Computed values

According to SCAN, L12-ordered PdFe3 (spins ferromagnetic) has a D(E) averaged from about 0.4 eV below to about 0.4 eV above EF of 0.893 states/eV per atom, a spin polarization ratio near the Fermi energy of -72.47 % and a maximum local spin moment of 3.017 Bohr magnetons.
According to PW91, CoRuSi4 (space group R-3m, #166) (at 16 GPa) has a D(E) averaged from about 0.4 eV below to about 0.4 eV above EF of 0.356 states/eV per atom.
At the PBEsol level, GaFe6As (space group P-6m2, #187) (spins ferromagnetic) shows a D(E) averaged from about 0.2 eV below to about 0.2 eV above EF of 0.729 states/eV per atom, a spin polarization ratio near the Fermi energy of -14.19 % and a maximum local spin moment of 2.242 Bohr magnetons.
At the PBEsol level, VNb2TaO10 (space group Pm, #6) (-2.25% biaxial strain in the (001) plane, other dimensions held) shows an average nearest-neighbour interatomic distance of 1.822 Å, a distance from vanadium to the closest atom in its first coordination shell of 1.608 Å and a first-shell V bond distance (max.) of 2.022 Å.
According to r²SCAN, ZrZnLa2O6 (space group R-3, #148) has an electron effective mass of 1.86 m_0.
According to LDA, AgAu (space group P-6m2, #187) (remark: doubtful) has a D(E) averaged from about 0.2 eV below to about 0.2 eV above EF of 0.285 states/eV per atom and an energy relative to the CuPt-type phase of 13.26 meV atom⁻¹.
According to r²SCAN, CrAu2ScO4 (space group P-3m1, #164) has a maximum local spin moment of 2.955 Bohr magnetons.
At the PBE level, ZnCdTe2 (space group P3m1, #156) shows a mass density of 5.463 g cm⁻³, an average nearest-neighbour interatomic distance of 2.731 Å, a cell length a of 4.512 Å, a cell length c of 7.464 Å and an average of the 4 shortest interatomic distances from the Te site of 2.777 Å.
According to PBE, NiZr2 (space group I4/mcm, #140) (at 1.5 GPa) has a calculated band gap Eg of 0.00 eV. In the lab, NiZr2 (I4/mcm) at ambient pressure shows a band gap of 0 eV (a metal, no gap).
According to PBEsol, manganese monoarsenide (space group P6_3/mmc, #194) (started as wurtzite) (remark: not the ground state) has a magnetic moment per atom of 1.61 μB per atom. When MnAs (P63/mmc) is measured, the saturation moment per atom is 1.7 μB (hexagonal NiAs-type, single crystal, 0 K, magnetization).
According to PBEsol, MgSiAs2O8 (space group Amm2, #38) (+1% uniaxial strain along [010]) has a calculated band gap Eg of 2.00 eV.
At the r²SCAN level, Ga7BP8 (space group Pm, #6) (on the lattice of Ga7BAs8) (remark: without LO-TO splitting) shows a highest Γ-point phonon frequency of 521 cm⁻¹.
At the PBEsol level, AgBaAs (space group P6_3/mmc, #194) shows an average volume per atom of 26.7 Å³/atom. In experiments on AgBaAs (P63/mmc), the volume is 27.32 Å³/atom (diffraction).
According to LDA, SrBaF4 (space group P4/nmm, #129) (+0.5% biaxial strain in the (001) plane) has an average volume per atom of 16.7 Å³/atom.
At the PBE level, c-elemental silicon shows a calculated lowest direct band-gap energy E_dir of 2.558 eV. As measured, it has a smallest direct gap of 3.5 eV (approximate value).
At the PBE level, NiAs-type chromium monoantimonide shows a magnetic moment per atom of 1.31 μB per atom.
At the PBEsol level, CoAs6Te2 (space group P-62m, #189) (remark: doubtful) shows a N(EF) of 0.560 states/eV per atom.
According to GFN1-xTB (tight binding), HfTi3O8 (space group Immm) (+1.5% uniaxial strain along [010], other dimensions held) (remark: doubtful) has an electron effective mass of 2.02 m_0.
At the PBE level, AlV3O6 (space group R3, #146) shows a maximum local spin moment of 1.221 Bohr magnetons.
According to HSE03, a two-dimensional structure of GaSbSeTe2 (on the lattice of InSbSeTe2) has a calculated band gap Eg of 0.64 eV.
At the MACE-MPA-0 (machine-learned potential) level, InZnScO4 (space group R3m, #160) shows an elastic tensor component C44 of 48.34 GPa.
According to revPBE, Nb2TaN3 (space group C2/m, #12) (at 2.5 GPa) has an average volume per atom of 10.9 Å³/atom.
At the MACE-MPA-0 (machine-learned potential) level, Nb3Mn3YGe6 (space group P6mm, #183) (-1.6% biaxial strain in the (0001) plane) shows an average volume per atom of 16.9 Å³/atom.
According to PET-OMat-S (machine-learned potential), CoPtNi2 (space group R3m) has an E_form of 0.03 eV/atom.
According to TPSS, Ti3HfN4 (space group Cmmm, #65) (+1% biaxial strain in the (100) plane) has a D(E) averaged from about 0.2 eV below to about 0.2 eV above EF of 0.421 states/eV per atom.
According to SevenNet-0 (machine-learned potential), CaZnFe4O8 (space group R3m) has a bulk modulus K of 134 GPa.
At the PBEsol level, MoWO6 (space group P2_1, #4) (+0.8% biaxial strain in the (001) plane) shows a cell length a of 3.934 Å, a b lattice parameter of 7.502 Å, a cell length c of 7.572 Å, a mass density of 5.584 g cm⁻³, an average nearest-neighbour interatomic distance of 1.779 Å and a distance from oxygen to the closest atom in its first coordination shell of 1.730 Å.
At the PBEsol level, HgBe3S2Se2 (space group R3m, #160) shows a directionally averaged hole effective mass (harmonic mean) of 0.348 m_0.
At the PBE level, rubidium iodide (space group P6_3/mmc, #194) (at 1 GPa, started as wurtzite) shows an elastic tensor component C11 of 14.50 GPa, an elastic tensor component C12 of 16.23 GPa, an elastic tensor component C13 of 3.64 GPa, an elastic tensor component C33 of 31.47 GPa and an elastic tensor component C44 of 1.93 GPa.
At the SCAN level, NbTaY3La3O14 (space group P1, #1) (+1.6% biaxial strain in the (001) plane) shows a calculated band gap Eg of 3.68 eV.
According to revTPSS, Mo (space group Im-3m) has an average volume per atom of 15.5 Å³/atom. Experiment gives it a volume of 15.58 Å³/atom (diffraction).
At the PBEsol level, Ge3Si3N8 (space group C2, #5) (+1.6% biaxial strain in the (001) plane, other dimensions held) shows an electron effective mass of 0.33 m_0.